Simulation summary

CaBe2Ge2-type ThNi₂P₂
functional: r2SCAN
volume: 15 Å³ per atom

ScNi3 (space group P-4m2)
functional: r2SCAN
magnetic moment: 0.2 μB per atom

RbZnHTe (space group P2₁/m)
functional: r²SCAN+rVV10
theoretical band gap: 2.4 eV

ScTiN₂ (space group P4/nmm)
functional: r2SCAN
shear modulus: 181 GPa
Young's modulus: 436 GPa

Cr3Te2Se2 (space group C2/m)
functional: r2SCAN
density: 5.91 g/cm³
energy above competing phases: 3 meV/atom
cohesive energy: 3.50 eV/atom
states at Fermi level: 0.29 per eV per atom

CaVO₂ (space group R-3m), (10-14) surface
functional: r2SCAN
adsorption energy of whole H2 in r2SCAN: -0.25 eV

tetragonal LiBO₂
functional: DD-r²SCANH
theoretical band gap: 11.4 eV
experiment: LiBO2 (P21/c): optical gap = 7.56 eV (vacuum-UV transmission cutoff)

OsAlSb (space group Cmce), (2 0 1) surface
functional: r²SCAN+rVV10
surface energy: 1.2 J/m²

CsSbO₃ (space group R-3)
functional: r²SCAN+rVV10
hole self-trapping energy: 1.17 eV
depth of the self-trapped hole's level: 2.77 eV

Sr2Sc2O5 (space group Ima2)
functional: r2SCAN
bulk modulus: 115 GPa

Ta₂Fe₃Co₄Pd₉ (space group P4/mmm), neutral Co monovacancy
functional: r2SCAN
change of the net moment by a vacancy: -2.37 μB

Hg₅In₂Te₈ (space group I-4m2), (0 0 1) surface
functional: r²SCAN+rVV10
ionization energy: 5.3 eV